First-principles data

GGA-PBEsol run on buetschliite (K2CaC2O6) finished: calculated band gap = 4.4 eV
optB88-vdW run on cubic SiB6 finished: V/N = 10 Å^3/atom [experimental value: volume 10.06 Å³/atom (diffraction)]
LAK run on Cu finished: v_L = 4.89 km/s, transverse sound velocity = 2.45 km/s, θ_D = 343 K [experimental value: longitudinal speed of sound 4700 m/s, or 4.7 km/s (typical value), transverse speed of sound 2.33 km/s (annealed), Debye temperature 315 K (fcc, 298 K)]
PBEsol+U run on CuBaB2O5 (C2, monoclinic) (remark: on the crystal relaxed again in that, with a U of 7 eV on Cu) finished: electronic dielectric constant = 3.47
HSE run on BaTm2CuO5 (Pnma) (remark: 4f levels left out) finished: calculated minimum direct energy gap = 3.78 eV
r²SCAN run on CeN (Fm-3m, cubic) finished: Ce spin moment = 0.59 μB
G0W0@r2SCAN, plus r2SCAN's shift by spin-orbit coupling run on Ge, using the r²SCAN-relaxed structure finished: calculated band gap = 0.7 eV
PBE0 run on C14 Fe2Sc finished: heat of formation = -0.1 eV per atom
BLYP run on full-Heusler SnNbNi2 finished: V/N = 16 Å^3/atom [experimental value: volume 14.74 Å³/atom (diffraction)]
AM05 run on half-Heusler BiPdEr finished: heat of formation = -0.9 eV per atom
GGA-PBEsol run on TaPbSe2 (P-6m2, hexagonal) finished: heat of formation = -0.7 eV per atom
GGA-PBE run on WOCl4 (I4, tetragonal) (remark: the highest polar mode's) finished: ω_TO(Γ) = 814 cm-1